{"compound": "TaF3Br", "space_group": "C2/m, #12", "method": "rVV10", "volume per atom [Å^3/atom]": 19.5}
{"compound": "monoclinic BaBiO3", "space_group": "C2/m, #12", "system": "+3% biaxial strain in the (001) plane", "method": "PET-OMAD-S (machine-learned potential)", "volume per atom [Å^3/atom]": 16.9, "experimental value": "unstrained BaBiO3 (C2/m): volume = 16.35 Å³/atom (diffraction)"}